Compound; Symmetry; Case; Theory; Remark; Volume per atom [Å³/atom]; experiment
VRu2; No. 71; -; r2SCAN; -; 13.5; -
GePb2; No. 156; -; PBEsol; -; 34.6; -
HfNb2Al; No. 123; -; MS0; -; 18.0; -
Sc2GaN3; I4/mmm; at 6 GPa; PBEsol; -; 10.4; -
AuAlS2; P3m1; -; HSE06; -; 18.1; -
MoAlO4; Cmmm; -; PBEsol; -; 9.8; -
Li2ZnSnS3Se; No. 1; -; r2SCAN; -; 22.2; -
orthorhombic GeS; Pnma; -; LDA; doubtful: it relaxed to a cell whose proportions differ from the given one's by over 8%; 18.8; volume = 20.48 Å³/atom (diffraction)
HfNiBi; No. 216; +3% biaxial strain in the (110) plane; SevenNet-0 (machine-learned potential); -; 20.7; -
Hf2WPd; No. 65; -; HSE06; -; 18.3; -
SnGe; Pmna; -; GFN1-xTB (tight binding); -; 28.3; -
RbSiH2; No. 5; -; HSE06; -; 24.7; -
Li2TiN2; P-3m1; -; PET-MAD-S 1.6+D3(BJ) (machine-learned potential); -; 8.6; -
CsKBr2; R-3m; at 1 GPa; r2SCAN; -; 39.5; -
NbWS4; No. 10; -; rVV10; -; 19.1; -
CuBOSe; No. 9; -; PBEsol; -; 12.7; -
ZnGa2O4; No. 74; -; PET-OMat-S (machine-learned potential); -; 10.7; -
wurtzite BeTe; P63mc; -0.75% biaxial strain in the (11-20) plane; HSE06; -; 22.0; -
BaSrHfPtO6; Cm; -; PBEsol; -; 13.2; -
BaMgF4; No. 36; -; PET-MAD-S 1.6 (machine-learned potential); -; 14.4; volume = 14.47 Å³/atom (150 K, diffraction)
CoSi2; No. 140; at 3 GPa; optB88-vdW; -; 12.1; CoSi2 (Fm-3m) at ambient pressure: volume = 12.87 Å³/atom (diffraction)
CsKBiF6; P3m1; -; AM05; -; 19.6; -
HgBeZnTe3; No. 156; -; PBEsol; -; 28.0; -
InAl4Sb5; Cm; -; PET-OMat-S+D3(BJ) (machine-learned potential); -; 30.2; -